Computed values

NbHSeS (P63mc) was studied in optB86b-vdW, where its net magnetic moment equals 0.0 μB/atom. SrTeO₄ (P2/c, No. 13) was studied in HSE06, where its theoretical least direct gap equals 3.90 eV, its density equals 5.29 g/cm³ and its energy above competing phases equals 79 meV/atom. Ni2TaTe3 (P21/m) was studied in r2SCAN+rVV10, where its density equals 8.93 g/cm³, its energy above competing phases equals 108 meV/atom, its cohesive energy equals 4.55 eV/atom and its states at Fermi level equals 0.55 per eV per atom. Within r2SCAN+rVV10, Na₂LiI₅ (C2/m, No. 12) is found to have a theoretical band gap of 1.6 eV. Within Boltzmann equation in PET-MAD, on a structure that the potential relaxed and DFT didn't, Ga3AsS3 (Pmm2) (temperature: 300) is found to have a mean lattice thermal conductivity at 300 K by the Boltzmann equation in a learned potential of 13.67 W/(m K), a lattice thermal conductivity in its best direction at 300 K by the Boltzmann equation in a learned potential of 19.30 W/(m K), a lattice thermal conductivity in its worst direction at 300 K by the Boltzmann equation in a learned potential of 10.73 W/(m K), a ratio of the best direction's lattice thermal conductivity to the worst's at 300 K by the Boltzmann equation in a learned potential of 1.80, a mean lattice thermal conductivity with one isotope of each element at 300 K by the Boltzmann equation in a learned potential of 13.91 W/(m K) and a mean width of the phonons, as a share of their frequency, at 300 K by the Boltzmann equation in a learned potential of 0.9 %. LiRu₃Al₄ (Pmmm, No. 47) was studied in r²SCAN, where its phonon-limited resistivity at 300 K equals 14 μΩ cm. In the lab, VAl3 (I4/mmm) shows a formation enthalpy of -111 kJ/mol (at 298 K, by calorimetry). D022 VAl₃ was studied in PBE, where its formation energy equals -0.3 eV/atom. Within PBEsol, SbSeS (P3m1, No. 156) is found to have a formation energy of -0.1 eV/atom.